DFT results

Calculations on InAl4P5 (Imm2) (+6.75% shear strain between [100] and [001]) with r²SCAN yield a calculated band gap of 1.49 eV. With HSE06, we obtain for Rb2LaBiS4 (P2/m) a volume of 29.7 Å³ per atom. Calculations on YP5 (P21/m) (+1.6% uniaxial strain along [010]) with HSE06 yield a calculated band gap of 0.70 eV. With PET-OMAD-S (machine-learned potential), we obtain for Ta2Hf5 (I4/mmm) a shear modulus (Hill average) of 28.40 GPa, a Young's modulus (Hill average) of 77.77 GPa, an elastic constant C11 of 134.2 GPa, an elastic constant C12 of 88.04 GPa, an elastic constant C13 of 83.48 GPa and an elastic constant C33 of 116.8 GPa. Calculations on CsVOBr4 (C2) with HSE06 yield a volume of 35.0 Å³ per atom. Calculations on LiAgB2Se4 (I-4) with r²SCAN yield a mean electron effective mass of 0.49 electron masses. With r2SCAN+D3(BJ), we obtain for Te2P2Se (C2/m) a highest zone-centre vibration of the computed cell of 331.5 cm⁻¹. With PET-OMat-S (machine-learned potential), we obtain for VSb2 (I4/mcm) (-3% equibiaxial strain in (110)) (remark: without LO-TO splitting) a highest zone-center phonon frequency of 280 cm⁻¹. Calculations on Ba2Cu3Al (Cm) with HSE06 (remark: doubtful: it includes the strain energy of another functional's geometry) yield a formation energy of -0.01 eV per atom. With MACE-MPA-0 (machine-learned potential), we obtain for Ta3Cr (Immm) (on the lattice of V3Cr) a lowest optical phonon at the zone centre (negative if imaginary) of 128.7 cm⁻¹. With vdW-DF3-opt2, we obtain for BiTeF (P3m1) a lowest optical phonon at the zone centre (negative if imaginary) of 82.17 cm⁻¹. With r²SCAN, we obtain for BaIn2AgZn (I4mm) (in the BaMg2AgZn lattice) a density of states within about 0.2 eV of the Fermi level of 0.487 states/eV per atom. Calculations on YRu2P2 (I4/mmm) with GGA-PBEsol yield a calculated band gap of 0.00 eV. Calculations on gamma-InSe (R3m) (+2.4% biaxial strain in the (0001) plane) with rev-vdW-DF2 (remark: without LO-TO splitting) yield a highest zone-center phonon frequency of 208 cm⁻¹. Experimentally, unstrained InSe (gamma (layered), R3m) has a highest zone-centre phonon of 227 cm⁻¹ (Raman). With PET-OMat-S+D3(BJ) (machine-learned potential), we obtain for ordered SbSI0.75Cl0.25 (Cm) a volume of 29.3 Å³ per atom. With r2SCANh, we obtain for Nb2FePtSn2 (I-42d) (+3% (100) biaxial strain, out-of-plane dimension fixed) a calculated smallest direct gap of 1.314 eV, an energy relative to the unstrained cell of 39.90 meV/atom and a mean in-plane stress, positive in tension of 10.62 GPa. Calculations on 8H-SiC (+3% strain along [1-100], no Poisson relaxation) with r2SCAN0 yield a calculated band gap of 3.45 eV. In experiments on unstrained SiC (8H, P63mc), the band gap is 2.86 eV (indirect, exciton gap). With GW (G0W0 from r2SCAN), we obtain for chalcopyrite ZnGeAs2 (I-42d) a calculated band gap of 1.11 eV. Measurements on it find a band gap of 1.15 eV (chalcopyrite, 300 K). With r2SCAN+D3(BJ)-ATM, we obtain for Mg2GeSiP4 (I-4) a hole mass (harmonic mean over directions) of 0.361 m_e and a highest zone-centre vibration of the computed cell of 476.9 cm⁻¹. Calculations on La2NiPd (P4/mmm) with HSE12s (remark: doubtful) yield a mean Fermi velocity of 5.425 10⁵ m/s. With GGA-PBEsol, we obtain for Al3BAs4 (Amm2) a calculated band gap of 0.41 eV. Calculations on ZrPd3Si2 (P6/mmm) with HSE06 yield a bulk modulus of 171 GPa. With r²SCAN, we obtain for HfAu2 (I4/mmm) a lattice constant a of 3.554 Å, a lattice constant c of 8.714 Å, a density of 17.27 g/cm³ and a mean distance to the nearest neighbour of 2.897 Å. In experiments on it, a = 3.527, c = 8.663 Å (MoSi2 type). Calculations on Zn2SnGeP4 (I-4) with AM05 yield a highest zone-centre vibration of the computed cell of 371.6 cm⁻¹.